Crystal  Space group  Case  experimental value  Method  Remark  Result
M'-YTaO4  P2/c  N substituting for O (4-fold site), 12.5% N  YTaO4 (P2/c): optical gap = 5.1 eV (at an unstated temperature, from absorption and luminescence, on a powder)  mBJ  doubtful  calculated widest gap near the Fermi level 2.299 eV
Mg2SiO4  Fd-3m  Al substituting for Si, 1 in 8  undoped Mg2SiO4 (Pnma): optical gap = 8.4 eV (optical absorption and reflectivity)  LDA  -  calculated widest gap near the Fermi level 4.562 eV; calculated gap between filled and empty levels 0.000 eV
monoclinic NaOH  -  Ba_Na center, 12.5% Ba-doped  -  PBEsol0  -  calculated widest gap near the Fermi level 3.187 eV; calculated gap between filled and empty levels 0.000 eV
Al6As4SbP  C222  Te substituting for As (site 2 of 2), 25% Te  -  r²SCAN+D3(BJ)  -  calculated widest gap near the Fermi level 1.042 eV; calculated gap between filled and empty levels 0.000 eV
ferroelectric NbLiO3  -  -  optical gap = 3.8 eV (single crystal, onset of fundamental absorption, approximate)  LDA  -  calculated widest gap near the Fermi level 3.449 eV; calculated gap between filled and empty levels 3.449 eV
orthorhombic Sb2SSeI2  Pmn21  V_S[0] center, 24 atoms per supercell  -  HSE06@PBE  -  calculated widest gap near the Fermi level 1.892 eV; calculated gap between filled and empty levels 1.892 eV
monoclinic InSc2Y2N5  C2/m  -  -  HSE06+D3(BJ)-ATM  -  calculated widest gap near the Fermi level 1.760 eV; calculated gap between filled and empty levels 1.760 eV
monoclinic Zn3S2Se  P21  Se_S[0] center (site 2 of 2), 24 atoms per supercell  -  WC  -  calculated widest gap near the Fermi level 1.635 eV; calculated gap between filled and empty levels 1.635 eV
monoclinic ordered Cd0.25Zn0.75O  Cm  V_O[0] center (site 5 of 8), 32 atoms per supercell  Cd0.25Zn0.75O (alloy, P63mc): band gap = 2.46 eV (film, near-band-edge luminescence)  HSE06+D4  -  calculated widest gap near the Fermi level 1.198 eV; calculated gap between filled and empty levels 1.198 eV
trigonal SnTiS4  P3m1  Ta_Ti center, substituted fraction x = 1/4  -  LDA  -  calculated widest gap near the Fermi level 0.275 eV; calculated gap between filled and empty levels 0.000 eV
NaMgAs  P4/nmm  S substituting for As, 1 in 8  -  PBEsol  -  calculated widest gap near the Fermi level 0.722 eV; calculated gap between filled and empty levels 0.000 eV
tetragonal Ge2SiN4  I-42d  -  -  TASK  -  calculated widest gap near the Fermi level 3.880 eV; calculated gap between filled and empty levels 3.880 eV
α-Ge3N4  -  V_Ge[0] center (site 2 of 2), 28 atoms per supercell  -  rSCAN  -  calculated widest gap near the Fermi level 0.965 eV; calculated gap between filled and empty levels 0.388 eV
trigonal MoWSe3Te  P3m1  -  -  HSE06  -  calculated widest gap near the Fermi level 0.827 eV; calculated gap between filled and empty levels 0.827 eV
hexagonal Tl3Cl2I  P-6m2  -  -  HSE06  -  calculated widest gap near the Fermi level 2.802 eV; calculated gap between filled and empty levels 2.802 eV
ordered Sb2Se0.5Te2.5  -  V_Te[0] center (site 1 of 3) in a sheet, 20 atoms per supercell  -  HSE06@PBE  -  calculated widest gap near the Fermi level 0.553 eV; calculated gap between filled and empty levels 0.553 eV
GaAl3P3As  Pmm2  Sn substituting for Ga, 1 in 4  -  PBEsol+D3(BJ)  -  calculated widest gap near the Fermi level 1.279 eV; calculated gap between filled and empty levels 0.000 eV
scheelite HfGeO4  -  F_O center, substituted fraction x = 1/16  -  PBEsol  -  calculated widest gap near the Fermi level 2.992 eV; calculated gap between filled and empty levels 0.000 eV
orthorhombic InS  Pnnm  -  band gap = 1.9 eV (single crystal, 300 K, optical measurements)  AM05  -  calculated widest gap near the Fermi level 1.384 eV; calculated gap between filled and empty levels 1.384 eV
hexagonal MoSeTe  P-6m2  As_Se center, substituted fraction x = 1/8  -  revPBE  -  calculated widest gap near the Fermi level 0.235 eV; calculated gap between filled and empty levels 0.000 eV
alpha-BeCl2  Ibam  -  -  LDA  -  calculated widest gap near the Fermi level 6.158 eV; calculated gap between filled and empty levels 6.158 eV
trigonal ordered ZrS1.5Se0.5  P3m1  V_Se[0] center, 24 atoms per supercell  -  rSCAN  doubtful: the moment doesn't fit the electron count, so bands are partly filled on this k-mesh  calculated widest gap near the Fermi level 0.520 eV; calculated gap between filled and empty levels 0.000 eV
monoclinic SnSi2O6  C2  -  -  r²SCAN  -  calculated widest gap near the Fermi level 3.982 eV; calculated gap between filled and empty levels 3.982 eV
monoclinic ordered Ge0.5Si0.5O2  Pc  -  -  HSE06@PBE  -  calculated widest gap near the Fermi level 6.633 eV; calculated gap between filled and empty levels 6.633 eV